Computed values

Compound	Symmetry	Theory	Remark	Result	measured
InAl4Sb5	Cm	MS-B86bl	-	volume per atom 31.1 A^3/atom	-
CoZr₂	I4/mmm	PET-OMat-S (machine-learned potential)	-	formation enthalpy -0.19 eV atom⁻¹	CoZr2 (I4/mcm): formation enthalpy = -0.274 eV per atom (by direct synthesis calorimetry)
Pd₃Fe₂Mn	P4/mmm	LDA	not the ground state	density of states within about 0.2 eV of the Fermi energy 0.784 states/eV per atom; spin polarization near the Fermi level -55.72 %; maximum spin magnetic moment on a single atom 3.552 μB	-
CsCl-type LaIn	Pm-3m	AM05	-	volume per atom 29.7 A^3/atom	-